{"compound": "Ag₂F₁₂HfMo", "space_group": "Cmmm, No. 65", "system": "uniaxial strain ε = +2% along [010]", "method": "PBE0", "remark": "doubtful: the step to a band edge, which was taken from another method's bands, may not hold here", "calculated bandgap [eV]": 1.5}
{"compound": "O₅SbTa", "space_group": "Cmcm, No. 63", "system": "pressurized to 1.5 GPa", "method": "DFT-PBE", "calculated bandgap [eV]": 1.1}
{"compound": "Sn3GeSi2N8", "space_group": "Pm", "system": "+3% biaxial strain in the (001) plane, other dimensions held", "method": "HSE06@PBE", "calculated bandgap [eV]": 2.3}
{"compound": "KLiBi2O6", "space_group": "R3", "method": "DFT-PBEsol", "calculated bandgap [eV]": 0.3}
{"compound": "Ag4FCl3", "space_group": "P4/mmm", "method": "HSE06@PBE", "calculated bandgap [eV]": 2.0}
{"compound": "SSeTi", "system": "2D sheet, fixed MoSSe cell", "method": "DFT-PBE", "remark": "doubtful: the gap is so narrow that the bands may be crossed or inverted", "calculated bandgap [eV]": 0.1}
{"compound": "ClFOPb₂", "space_group": "Cmme, No. 67", "system": "(001) in-plane biaxial strain of +2.4%, no out-of-plane cell relaxation", "method": "DFT-PBE", "calculated bandgap [eV]": 2.7}
{"compound": "WMoS2Se2", "space_group": "P3m1", "method": "PBE+D3(BJ)", "calculated bandgap [eV]": 0.6, "measured": "WMoS2Se2 (alloy, P63/mmc): optical gap = 1.74 eV (nanostructure, UV-Vis absorbance)"}